Calculated properties

GGA-PBEsol run on Co₆Mn [Cmcm] (remark: doubtful) finished: volume = 10.6 Å3/atom
PBE+D3(BJ) run on AuSbS₂ [P4mm] finished: volume = 21.5 Å3/atom
GGA-PBE run on ordered Ba₀.₅Ca₀.₅TiO₃ [Fm3̄m] finished: volume = 12.4 Å3/atom
GGA-PBEsol run on rock-salt LaN [Fm-3m] finished: volume = 18.3 Å3/atom [expt.: volume = 18.62 Å³/atom (diffraction)]
PBE+D4 run on Ag₃ClBr₂ [P3̄m1] finished: volume = 22.7 Å3/atom
GGA-PBE run on NiPdPt₂Ge₄ [Pm], at 4.5 GPa finished: volume = 15.5 Å3/atom
GGA-PBE run on Sc₅GaN₆ [Cm] finished: volume = 13.3 Å3/atom
PET-OMat-S (machine-learned potential) run on Ti₂ZrBa₃O₉ [P4/mmm] finished: volume = 13.8 Å3/atom
PET-OMat-S (machine-learned potential) run on CuMnTe₂ [P3̄m1] finished: volume = 21.9 Å3/atom
GGA-PBEsol run on ZrAs [P6₃/mmc], started as NiAs type finished: volume = 20.2 Å3/atom
PET-OMat-S (machine-learned potential) run on ordered K₁.₅Li₀.₅O [Pn3̄m], at 4 GPa finished: volume = 18.1 Å3/atom
DFT-LDA run on Pb₃GeSe₄ [P4/mmm] finished: volume = 25.7 Å3/atom